formula; symmetry; case; functional; remark; result; lab value
FeKS₃; R-3m; -; r2SCAN; -; volume 21.4 Å³ per atom; -
BaGe₇P₁₂; R-3; (0001) biaxial strain, ε_∥ = +2%, ε_⊥ = 0; HSE06; -; calculated smallest direct gap 1.724 eV; -
L10 RhV; -; uniaxially strained by +2% along [100]; HSE06; -; calculated band gap 0.00 eV; -
Se₃Ta₄TeZr₄; I4mm; -; r2SCAN+D3(BJ); -; "density 9.668 g/cm³; mean distance to the nearest neighbour 2.757 Å; lattice constant a 5.015 Å; lattice constant c 19.85 Å; mean distance from the Zr site to its first shell of neighbours 3.093 Å"; -
H₆TiZn; Fm-3m; -; r2SCAN; -; volume 11.2 Å³ per atom; -
CoPt₄; I4/mmm; alternating spin-up and spin-down (101) planes; PBEsol; -; net magnetic moment 0.00 μB per atom; -
Al₃Ca₃O₁₄Sn₂V; P321; -; r2SCAN; -; volume 12.5 Å³ per atom; -
SrAuGa6; P4/mmm; -; PBEsol; -; bulk modulus 68 GPa; -
NiPdScZn; F-43m; -; PET-OMat-S (machine-learned potential); -; volume 15.1 Å³ per atom; -
MgS₄V₂; Pnnm; -; PET-OMat-S (machine-learned potential); -; lowest optical phonon at the zone centre (negative if imaginary) 66.40 cm⁻¹; -
C₄SiTa₂Ti; P3m1; P3m1 chemical order, 10% hetero-pairs; HSE06; doubtful: the average over energy may be far from the value at the Fermi level itself, and can even change the other way; density of states within about 0.4 eV of the Fermi level 0.247 states/eV per atom; -
pyrochlore Lu₂O₇V₂; -; at 4 GPa; PBEsol+DMFT; -; "largest lasting moment of a d shell in the paramagnet 0.983 μB; largest instantaneous moment of a d shell 1.523 μB"; -
MnPd₆Ta; P4/mmm; -; PBEsol; -; "elastic constant C11 345.4 GPa; elastic constant C12 104.2 GPa; elastic constant C13 165.6 GPa; elastic constant C33 300.3 GPa; elastic constant C44 127.4 GPa; Poisson's ratio (Hill average) 0.301"; -
perfluoronaphthalene (C₁₀F₈); -; at 0.5 GPa; r2SCAN+D3(BJ); doubtful; hole mass (harmonic mean over directions) 7.593 m_e; -
MgV2O6; P-31m; -; r2SCAN; -; formation energy -2.62 eV per atom; MgV2O6 (C2/m): formation enthalpy -2.534 eV/atom (298 K, Kubaschewski's thermochemical tables)
Hg₂MgSe₄Zn; R3m; -; SCAN+rVV10; -; formation energy -0.61 eV per atom; -